Within rev-vdW-DF2, VSn2S6 in #164 (uniaxial strain ε = +1.5% along [0001]) is found to have an average transverse strain of -0.140 %.

Experiment gives TaSi2 (P6222) a volume of 14.47 Å³/atom (diffraction). Within PET-OMAD-S (machine-learned potential), C40 tantalum disilicide is found to have a volume of 14 Å³/atom.

Within PBEsol, thortveitite (Sc2Si2O7) in C2/m is found to have a Debye temperature from elastic constants of 683.3 K.

Within PBE, SnSi3O8 in Cmmm is found to have a hole effective mass (harmonic mean over directions) of 1.406 m_0.

ZrV3O8 in P-4m2 was studied in PBE, where its theoretical E_gap equals 0.0 eV.

Ga3AlIn2N6 in #157 was studied in r²SCAN (remark: without LO-TO splitting), where its maximum zone-center phonon frequency (no LO-TO splitting) equals 741 1/cm.

In2Al2As3Bi in #160 was studied in SevenNet-0 (machine-learned potential), where its volume equals 28 Å³/atom.

Cd7SSe6 in #44 was studied in PBEsol, where its heat of formation equals -0.6 eV/atom.

Ba2TiPbO6 in #225 was studied in MACE-MPA-0 (machine-learned potential), where its volume equals 15 Å³/atom.

In experiments on CsO (Immm), the highest zone-centre phonon is 742 cm⁻¹ (by Raman scattering). Within LDA, cesium peroxide in #71 (remark: without LO-TO splitting) is found to have a maximum zone-center phonon frequency (no LO-TO splitting) of 845 1/cm.

TiSn3S8 in #166 (uniaxial strain ε = +1% along [11-20]) was studied in PET-MAD-S 1.6 (machine-learned potential), where its E(ε) − E(0) equals 0.494 meV/atom and its applied uniaxial stress (σ > 0 for tension) equals 0.682 GPa.

Within PBEsol+D3, SnSiC2 in R3m (+2.4% biaxial strain in the (0001) plane) is found to have a wavenumber of the lowest-lying optical phonon at the Brillouin zone centre (negative if imaginary) of 169.6 1/cm.